Calculated properties

At the PBE0@PBE level, Ca2SnZrO6 (Fm-3m) (at 10 GPa) shows a calculated energy band gap of 6.6 eV.
At the HSE06 level, ordered Sc0.5Al0.5N (R-3m) shows a calculated energy band gap of 2.0 eV.
According to HSE06, ScGdO3 (P3m1) (remark: doubtful: the step to a band edge, which was taken from another method's bands, may not hold here) has a calculated energy band gap of 5.4 eV.
According to GW (G0W0@LDA), Cu4OS (P-43m) (-1% uniaxial strain along [111]) has a calculated energy band gap of 1.7 eV.
According to GW (G0W0@LDA), rocksalt ZnO (+0.8% biaxial strain in the (001) plane) has a calculated energy band gap of 2.5 eV. Experiment gives unstrained ZnO (hexagonal) a band gap of 3.44 eV (direct, at low temperature).
At the r2SCAN level, CSi5N8 (R-3m) (remark: doubtful: so small a gap may close between the k-points) shows a calculated energy band gap of 0.1 eV.
At the SCAN level, CoB (Pnma) (at 5 GPa) shows a calculated energy band gap of 0.0 eV. As measured, CoB (Pnma) at ambient pressure has a band gap of 0 eV (a metal, no gap).
At the PBEsol level, Ag3Fe3Sb2 (P4mm) shows a calculated energy band gap of 0.0 eV.
According to HSE06@PBE, PtNa2H6 (Fm-3m) (+2% biaxial strain in the (001) plane) has a calculated energy band gap of 4.4 eV.
At the TPSS level, ordered MnSe0.5Te0.5 (P-6m2) shows a calculated energy band gap of 0.0 eV. Experiment gives MnSe0.5Te0.5 (alloy, P63mc) a band gap of 2.7 eV (film, UV-visible optical transmission).
At the PBE+D4 level, L12 Al3Lu (Pm-3m) (on the lattice of LuGa3) shows a calculated energy band gap of 0.0 eV. In the lab, unstrained Al3Lu (Pm-3m) shows a band gap of 0 eV (a metal, no gap).
At the GW (G0W0@PBE) level, Al2PSb (R3m) (+0.5% biaxial strain in the (0001) plane) shows a calculated energy band gap of 1.1 eV.
According to mBJ, InAlPAs (Pmm2) has a calculated energy band gap of 1.7 eV.
At the r2SCAN+rVV10 level, ReWS2Se2 (Pm) shows a calculated energy band gap of 0.0 eV.
At the PBE level, SnSrRb2Br6 (P21/c) shows a calculated energy band gap of 1.7 eV.
According to RPBE, MoCo2 (Fd-3m) has a calculated energy band gap of 0.0 eV.
According to HSE06, chalcostibite CuSbS2 (Pnma) (+1.6% biaxial strain in the (001) plane) has a calculated energy band gap of 1.5 eV. Experiment gives unstrained CuSbS2 (Pnma) a band gap of 1.5 eV (approximate).
At the HSE06@PBE level, Ga2Tl2SeTe3 (Fmm2) shows a calculated energy band gap of 0.9 eV.
At the HSE06 level, GaSc5Y2N8 (P4/mmm) (+2% biaxial strain in the (001) plane) shows a calculated energy band gap of 1.1 eV.
At the PBEsol+D3(BJ) level, MgS (P3m1) (+2% biaxial strain in the (0001) plane, other dimensions held) shows a calculated energy band gap of 3.1 eV.
According to WC, NbScSe3 (R-3) has a calculated energy band gap of 0.0 eV.
According to r2SCAN, AlIn2Sb2As (Imm2) has a calculated energy band gap of 0.4 eV.
At the HSE06@PBE level, PbCsF3 (I4/mcm) shows a calculated energy band gap of 4.2 eV.
According to PBEsol, wolframite-type MgWO4 (P2/c) (+1.6% biaxial strain in the (100) plane, other dimensions held) has a calculated energy band gap of 3.3 eV. Experiment gives unstrained MgWO4 (wolframite, monoclinic, P2/c) a band gap of 4.06 eV.
According to PBEsol, Fe2Mn (P-3m1) (-0.75% biaxial strain in the (10-10) plane) has a calculated energy band gap of 0.0 eV.
At the HSEsol level, FeNaAsO4 (Pnma) (remark: not the ground state) shows a calculated energy band gap of 2.2 eV.
According to SCAN, Hg2SbBr (P3m1) (on the lattice of Hg2BiBr) has a calculated energy band gap of 0.0 eV.
At the GW (G0W0@PBE) level, LiBS2 (P3m1) (+1% uniaxial strain along [0001]) shows a calculated energy band gap of 1.9 eV.
According to r2SCAN, 2H-WSe2 (P63/mmc) has a calculated energy band gap of 1.1 eV. As measured, WSe2 (P63/mmc) has a band gap of 1.2 eV (layer-type).
At the HSE06@PBE level, NaLiTa2O6 (R32) (+1.5% uniaxial strain along [1-100]) shows a calculated energy band gap of 4.7 eV.
According to HSEsol, CaCl2-type VO2 (Pnnm) has a calculated energy band gap of 0.0 eV. In experiments on VO2 (P21/c), the band gap is 0.7 eV (300 K).
At the PBE level, InAlSb2 (R3m) (+4.5% shear strain between [1-100] and [0001]) shows a calculated energy band gap of 0.2 eV.